Calculations on TiNbRu2 (space group P4/mmm) with GGA-PBE yield a wavenumber of the lowest-lying optical phonon at the Brillouin zone centre (negative if imaginary) of 135.0 cm-1.
With GGA-PBEsol, we obtain for rutile germanium oxide (space group P42/mnm) ([100] axis strained uniaxially by +0.8%) a wavenumber of the lowest-lying optical phonon at the Brillouin zone centre (negative if imaginary) of 153.0 cm-1, a mean clamped-ion dielectric constant of 4.413 and a n∞ (orientational average) of 2.101. As measured, unstrained GeO2 (P42/mnm) has an electronic permittivity of 4.4 (along c). As measured, unstrained GeO2 (crystalline, 6-coordinated Ge, P42/mnm) has a refractive index of 2.016 (at 589 nm, mean over crystal directions if anisotropic).
With DFT-LDA, we obtain for spinel tin(IV) nitride (space group Fd-3m) (remark: doubtful: it includes the strain energy of another functional's geometry) a relative energy E_rel (reference: I-43d structure) of -168.5 meV atom⁻¹.
Calculations on CsCl-type AgSc with optB88-vdW (remark: without LO-TO splitting) yield a highest-frequency Γ mode without LO–TO splitting of 153 cm-1.
With GGA-PBEsol, we obtain for silicon dioxide (space group I-4m2) (remark: doubtful) a hole eff. mass (directional harmonic avg.) of 2.041 mₑ.
With GGA-PBEsol, we obtain for GaInN2 (space group P3m1) (remark: doubtful: the gap is so narrow that the bands may be inverted) an electron effective mass of 0.05 mₑ.
Calculations on PbPt3S4 (space group Pmmm) with DFT-LDA yield a cell volume per atom of 20.4 Å³/atom.
With Tersoff (force field), we obtain for zinc-blende GeSi (4 GPa) (remark: without LO-TO splitting) a highest-frequency Γ mode without LO–TO splitting of 472 cm-1. Measurements on Si0.5Ge0.5 (diamond-type random alloy, Fd-3m) find a highest zone-centre phonon of 490 cm⁻¹ (film, 300 K, Raman scattering).
Calculations on ReS2Se2W (space group P3m1) with GGA-PBEsol yield a total density of states (TDOS) at EF of 0.521 states/eV per atom.
With GGA-PBE, we obtain for Hf2N4TiZr (space group Cm) a formation energy from the elements of -1.69 eV atom⁻¹.
With GGA-PBEsol, we obtain for a sheet of BN (+1% biaxial strain in its plane) a wavenumber of the lowest-lying optical phonon at the Brillouin zone centre (negative if imaginary) of 805.2 cm-1.
With MACE-MPA-0 (machine-learned potential), we obtain for beta-LiPb a formation energy from the elements of -0.27 eV atom⁻¹. When it is measured, the formation enthalpy is -61.2 kJ/mol (β-brass type, 298 K).
With HSEsol, we obtain for HfTiSi2O8 (space group I-4m2) (-1.2% biaxial strain in the (001) plane) a calculated Eg of 4.13 eV.
Calculations on W2Mo2S3Se5 (space group Cm) with optB88-vdW yield a calculated Eg of 0.86 eV.
With PBE+U, we obtain for zinc manganese oxide (space group Fddd) an a of 8.179 Å, a unit-cell parameter b of 8.246 Å and a unit-cell parameter c of 9.383 Å.
Calculations on HfO6SnSr2 (space group P4/m) with MACE-MPA-0 (machine-learned potential) yield a bulk modulus B0 of 145 GPa.
Calculations on Ge2In2O5 (space group P-3m1) with r²SCAN+rVV10 yield a calculated Eg of 0.49 eV.
Calculations on IrPt3 (space group P4/mmm) (under +3.6% shear between [100] and [001]) with GGA-PBE yield a mean nearest-neighbour distance of 2.737 Å, a shortest bond length from Pt to its first coordination sphere of 2.720 Å and a longest Pt–neighbour distance in the first coordination sphere of 2.885 Å.
With optB88-vdW, we obtain for NbTaSi (space group Ima2) (on the lattice of HfTaSi) a density of electronic states g(E) within roughly 0.2 eV on either side of the Fermi level of 0.670 states/eV per atom.
Calculations on CdO2Zn (space group P3m1) ((0001)-plane biaxial strain: -1.5%, cell clamped out of plane) with SevenNet-0 (machine-learned potential) yield a strain-induced change in total energy of 4.700 meV atom⁻¹ and an avg. in-plane stress (+ = tension) of -3.542 GPa.
With GGA-PBEsol, we obtain for LuO8Ta2Y (space group C2) a cell volume per atom of 11.9 Å³/atom.
With GGA-PBEsol, we obtain for AlGaO3 (space group Cm) ((100) biaxial strain, ε = -1.6%) an electron effective mass of 0.32 mₑ.
With PET-OMat-S (machine-learned potential), we obtain for In3N6Sc2Y (space group C2) a formation energy from the elements of -0.79 eV atom⁻¹.
Calculations on SrCaCd4As4 (space group C2/m) with r2SCAN meta-GGA yield a cell volume per atom of 25.1 Å³/atom.
With GGA-PBEsol, we obtain for Al4As3P (space group Pmm2) (remark: without LO-TO splitting) a highest-frequency Γ mode without LO–TO splitting of 413 cm-1.
Calculations on Hf4N5Nb (space group I4/mmm) ((001) biaxial strain, ε = +1.5%) with PET-OMat-S (machine-learned potential) yield a cell volume per atom of 11.8 Å³/atom.
Calculations on AsFHg2 (space group R3m) (4 GPa) with r²SCAN+rVV10 yield a density of electronic states g(E) within roughly 0.2 eV on either side of the Fermi level of 0.179 states/eV per atom and an average Fermi velocity of 5.197 10⁵ m/s.
Calculations on CaO6PbTiZr (space group F-43m) with GGA-PBEsol yield an electron effective mass of 0.63 mₑ.
Calculations on CHgRu3 (space group Pm-3m) ([110] axis strained uniaxially by -1%) with r2SCAN meta-GGA yield a calculated Eg of 0.00 eV.
With r2SCAN meta-GGA, we obtain for CoNi2RuSi8 (space group P2/m) a cell volume per atom of 13.3 Å³/atom.
With GGA-PBEsol, we obtain for NbSi6W2 (space group C222) ([100] axis strained uniaxially by +3%) a density of electronic states g(E) within roughly 0.2 eV on either side of the Fermi level of 0.248 states/eV per atom, a strain-induced change in total energy of 13.47 meV atom⁻¹ and a uniaxial stress (tension positive) of 10.23 GPa.
Calculations on Al2InO6Sc (space group R3) with MACE-MPA-0 (machine-learned potential) (remark: without LO-TO splitting) yield a highest-frequency Γ mode without LO–TO splitting of 669 cm-1.